Computed values

Within PET-MAD-S 1.6 (machine-learned potential), cubic InMo3 in Fm-3m, No. 225 is found to have a Voigt–Reuss–Hill shear modulus of 34.88 GPa, a polycrystalline Young's modulus (Hill) of 99.03 GPa, a C11 of 217.6 GPa, a C12 of 198.3 GPa, a C44 of 76.01 GPa and a ν (Hill average) of 0.419.
NbP in I41md (+1.5% biaxial strain in the (100) plane, other dimensions held) was studied in DFT-PBEsol (remark: without LO-TO splitting), where its top zone-centre optical mode equals 377 1/cm. Measurements on unstrained NbP (non-centrosymmetric body-centred tetragonal (NbAs type), I41md) find a highest zone-centre phonon of 389.2 cm⁻¹ (single crystal, 300 K, polarized micro-Raman).
Within DFT-PBE, rhombohedral LiAgCl2 in R-3m, No. 166 (-3% strain applied along the [0001] axis) is found to have a V/N of 19.6 Å³/atom.
Within r2SCAN+rVV10, tetragonal MnFePt2 in I-4m2, No. 119 (-0.5% strain applied along the [001] axis) is found to have a magnetization M of 0.15 Bohr magnetons per atom.
orthorhombic BPS4 (boron thiophosphate) in I222, No. 23 ((001) plane strained biaxially by +3.6%) was studied in CHGNet 0.3.0+D3(BJ) (machine-learned potential) (remark: doubtful: it relaxed to a cell whose proportions differ from the given one's by over 8%), where its V/N equals 20.3 Å³/atom. As measured, unstrained BPS4 (I222) has a volume of 22.15 Å³/atom (diffraction).
rhombohedral Al2Te3 (aluminium telluride) in R3, No. 146 was studied in HSE03, where its calculated min. direct gap equals 1.246 eV. In the lab, Al2Te3 (hexagonal, P63mc) shows a band gap of 2.2 eV.
trigonal K3ClI2 in P-3m1, No. 164 was studied in DFT-PBEsol, where its V/N equals 38.4 Å³/atom.
tetragonal ZrO2 (zirconium oxide) in P4_2/nmc, No. 137 was studied in DFT-PBEsol, where its calculated band gap equals 4.00 eV. Experimentally, it has a band gap of 5.8 eV (tetragonal).
orthorhombic Ru2NiAl3 in Pmmm, No. 47 was studied in DFT-PBE, where its mean density of states in a window of roughly ±0.4 eV centred on EF equals 0.366 states/eV per atom.
Within PET-OMat-S (machine-learned potential), hexagonal Au2AgSb in P-6m2, No. 187 is found to have a V/N of 22.3 Å³/atom.
tetragonal NbTiN2 in P4/mmm, No. 123 (same cell size and shape as HfTiN2) was studied in DFT-r2SCAN, where its C13 equals 130.3 GPa, its C33 equals 561.9 GPa, its C44 equals 122.8 GPa, its ν (Hill average) equals 0.266, its polycrystalline P-wave velocity equals 8.495 km s⁻¹ and its aggregate shear-wave velocity VS equals 4.799 km s⁻¹.
Within DFT-PBEsol, zincochromite (zinc chromite) ((001) plane strained biaxially by -2.4%) (remark: not the ground state) is found to have a density of 5.542 g cm⁻³, a ⟨dNN⟩ of 1.955 Å, a d_min(Zn–first shell) of 1.953 Å, a largest Zn–ligand distance in the first coordination shell of 1.953 Å and an out-of-plane strain normal to (001) of 2.663 %. As measured, unstrained ZnCr2O4 (Fd-3m) has a density of 5.29 g/cm³ (298 K).
tetragonal NaAgBr2 in P4/mmm, No. 123 was studied in DFT-PBEsol, where its bulk modulus B0 equals 36 GPa.
A two-dimensional crystal of GeSe (germanium monoselenide) (+1.5% in-plane biaxial strain) was studied in DFT-PBE, where its conduction band minimum below the vacuum level equals 3.51 eV.
orthorhombic BaPbTi2O6 in Pmm2, No. 25 was studied in BLYP (remark: doubtful: it includes the strain energy of another functional's geometry), where its E_f equals -2.89 eV/atom.
rutile (titania) (same cell size and shape as VO2) was studied in DFT-PBEsol, where its calculated min. direct gap equals 1.880 eV. In experiments on unstrained TiO2 (rutile, P42/mnm), the smallest direct gap is 3.2 eV.
hexagonal NbReS2Se2 in P-6m2, No. 187 (+2% strain applied along the [1-100] axis) was studied in r2SCAN+D3(BJ), where its V/N equals 20.1 Å³/atom.
orthorhombic TiIrO4 in Cmmm, No. 65 was studied in DFT (LDA) (remark: doubtful: it includes the strain energy of another functional's geometry), where its E_f equals -2.25 eV/atom.
Within DFT-r2SCAN, tetragonal Pt3Fe in P4/mmm, No. 123 is found to have a mean density of states in a window of roughly ±0.4 eV centred on EF of 0.718 states/eV per atom and a largest single-site spin moment (m_max) of 3.632 Bohr magnetons. In the lab, Pt3Fe (phase not stated) shows an ordered moment of 3.3 μB (for Fe).
orthorhombic TaNbO5 in Cmcm, No. 63 was studied in DFT-r2SCAN, where its lattice constant a equals 7.420 Å, its b equals 9.579 Å, its lattice parameter c equals 7.423 Å, its density equals 4.455 g cm⁻³ and its ⟨dNN⟩ equals 1.906 Å.
rhombohedral Y2O3 (yttrium(III) oxide) in R-3c, No. 167 was studied in DFT-PBEsol, where its electron effective mass m* equals 0.48 m_e.
Within DFT-PBEsol, hexagonal Sc2Fe3Ga in P6_3/mmc, No. 194 is found to have a calculated band gap of 0.00 eV.
Within DFT (LDA), monoclinic Cd4SbB3O10 in Cm, No. 8 ((010) plane strained biaxially by -1%) is found to have a hole eff. mass (directional harmonic avg.) of 2.406 m_e.
tetragonal NdMn2Si2 in I4/mmm, No. 139 (+2.25% strain applied along the [110] axis) was studied in DFT-PBEsol, where its lattice constant a equals 3.920 Å, its lattice parameter c equals 10.34 Å, its density equals 6.487 g cm⁻³, its ⟨dNN⟩ equals 2.487 Å, its d_min(Nd–first shell) equals 3.030 Å and its largest Nd–ligand distance in the first coordination shell equals 3.244 Å. Experimentally, unstrained NdMn2Si2 (I4/mmm) has a = 4.011, c = 10.552 Å (diffraction).
tetragonal Lu2Si3N4O3 in P-42_1m, No. 113 was studied in PBE0, where its calculated band gap equals 4.60 eV.
tetragonal MgO (magnesia) in P4_2/mnm, No. 136 (+2% strain applied along the [001] axis) was studied in LAK, where its V/N equals 12.4 Å³/atom. As measured, unstrained MgO (Fm-3m) has a volume of 9.44 Å³/atom (diffraction).
Within DFT (LDA), trigonal Ga2InN2Sb in P3m1, No. 156 is found to have a calculated band gap of 0.00 eV.
trigonal Sn2Si6C7Ge in P3m1, No. 156 was studied in DFT-PBE, where its calculated band gap equals 0.00 eV.
Within PBEsol+D3, a two-dimensional crystal of Bi2Te3 (bismuth(III) telluride) is found to have a conduction band minimum below the vacuum level of 4.37 eV.
Within WC, orthorhombic HfVSiGe in Pmm2, No. 25 is found to have a mean density of states in a window of roughly ±0.2 eV centred on EF of 0.689 states/eV per atom.
Within GW (G0W0@LDA), tetragonal ordered Sc0.5In0.5N in P4/mmm, No. 123 is found to have a calculated band gap of 1.34 eV.
cubic TiSiO4 (titanium orthosilicate) in F-43m, No. 216 was studied in RPBE, where its V/N equals 21.5 Å³/atom.